CCl₃F₃Pb [C2/m] was studied in r2SCAN+D3(BJ), where its volume equals 24.0 Å³/atom.

Within DFT (PBEsol), Tl₂MnSiTe₄ [I4̄2m] is found to have a volume of 29.3 Å³/atom.

Within MACE-MPA-0 (machine-learned potential), intermetallic Ta₆MoW₄Ru [Imm2] is found to have a shear modulus (Hill average) of 111.7 GPa, a Young's modulus (Hill average) of 298.5 GPa, a Poisson's ratio (Hill average) of 0.336, a longitudinal speed of sound in a polycrystal of 5.231 km/s, a transverse speed of sound in a polycrystal of 2.597 km/s and an elastic Debye temperature of 338.4 K.

intermetallic Cu₃AgSn₅ [I4̄m2] was studied in PET-OMAD-S (machine-learned potential), where its lowest optical phonon at the zone centre (negative if imaginary) equals 40.76 cm⁻¹.

the palladium platinum boride PdPtB [P2/m] ((001)-plane biaxial strain: +2.25%, cell clamped out of plane) was studied in PET-OMat-S (machine-learned potential), where its energy relative to the unstrained cell equals 14.73 meV/atom and its mean in-plane stress, positive in tension equals 7.437 GPa.

Within MACE-MPA-0+D3(BJ) (machine-learned potential), NiAs-type magnesium telluride [P6₃/mmc] is found to have a volume of 25.4 Å³/atom. When MgTe (P63mc) is measured, the volume is 33.00 Å³/atom (diffraction).

Within HSE06 hybrid DFT, zinc-blende SiGe [F-43m] (-1% uniaxial strain along [001]) is found to have a volume of 21.2 Å³/atom.

C₆H₆IP [P2₁/m] (at 1 GPa) was studied in rVV10, where its volume equals 12.0 Å³/atom.

the barium nickel oxide Ba₃Ni₂O₅ [Immm] was studied in DFT (PBEsol), where its volume equals 15.5 Å³/atom.

intermetallic Al₄Ni₃Ag [P4̄m2] was studied in r2SCAN meta-GGA, where its formation energy equals -0.31 eV/atom.

intermetallic Y₂ScNi₉ [R3̄m] was studied in PBEsol+DMFT, where its largest lasting moment of a d shell in the paramagnet equals 0.144 μB, its largest instantaneous moment of a d shell equals 1.020 μB and its mass enhancement of the quasiparticles equals 1.579.

InAl₅P₂Bi₄ [Cm] was studied in DFT (PBEsol), where its volume equals 28.5 Å³/atom.

Sr₂AuAsO₆ [C2/m] (biaxially strained by +1.5% in the (010) plane) was studied in MACE-MPA-0 (machine-learned potential), where its volume equals 14.1 Å³/atom.

Within PET-OMat-S (machine-learned potential), intermetallic Co₃Ga₂In₂ [R3̄m] is found to have a lowest optical phonon at the zone centre (negative if imaginary) of 79.27 cm⁻¹.

Within r2SCAN+D3(BJ), C₁₂H₁₈As₂O₅ [P1] (at 1.5 GPa) is found to have an electron effective mass of 1.42 m_e.

HfSn2Te6 [C2/m] (-0.5% uniaxial strain along [001]) was studied in HSE06+D3(BJ) (remark: doubtful), where its density of states within about 0.2 eV of the Fermi level equals 0.286 states/eV per atom.